PBEsol gives Cu3CaO4 (Cmmm) (uniaxial strain ∥ [010]: -1%) (remark: doubtful) a volume of 11.8 Å³ per atom.

r2SCAN+D3(BJ) predicts that Pt4ZrSe8Te2 (P3m1) has a volume of 22.7 Å³ per atom.

PET-OMAD-S+D3(BJ) (machine-learned potential) gives Cu2BeGeS4 (I-4) a volume of 16.3 Å³ per atom.

PBEsol gives Au2V (Cmcm) (uniaxial strain ∥ [100]: -3%) a volume of 15.8 Å³ per atom. Measurements on unstrained Au2V (Cmcm) find a volume of 15.93 Å³/atom (diffraction).